Calculated properties

1. chalcopyrite AgGaTe₂: MS-PBEl theoretical band gap 0.43 eV; vs measured: band gap 1.32 eV (chalcopyrite, 300 K)
2. CaO₆SnY₂ in R3, no. 146, biaxially strained by +4.5% in the (101̄0) plane: evGW0@r²SCAN theoretical band gap 5.40 eV
3. FrO₂Pd in Cmcm, no. 63: BEEF-vdW theoretical band gap 0.00 eV
4. PdPtRuW in Pmmm, no. 47: HSE06 theoretical band gap 0.00 eV
5. CdCu₂S₂Se₂Si in Fmm2, no. 42, at 1 gigapascals: r2SCAN theoretical band gap 1.15 eV
6. RhPdZnGe in P4mm: WC theoretical band gap 0.00 eV
7. Br₆VZr in P3̄1m, no. 162: HISS theoretical band gap 3.13 eV
8. HRbS in R3m, no. 160, in the unit cell of CsHS: HSEsol theoretical band gap 3.76 eV
9. GaMg in P6̄m2, no. 187: r²SCAN+SOC theoretical band gap 0.00 eV
10. InAlN2 in P3m1, +0.8% uniaxial strain along [1-100]: LAK theoretical band gap 1.69 eV; vs measured: Al0.5In0.5N (alloy, wurtzite, P63mc): optical gap 2.56 eV (film, sputtered on sapphire, degenerate n-type 10^20-10^21 cm-3, Burstein-Moss shifted)
11. MgO₃Zn₂ in Cc, no. 9: MVS theoretical band gap 2.28 eV; vs measured: MgO3Zn2 (alloy, P63mc): band gap 3.99 eV (film, optical transmission)
12. B3N2P in Imm2, -1% biaxial strain in the (100) plane: PBEsol theoretical band gap 0.54 eV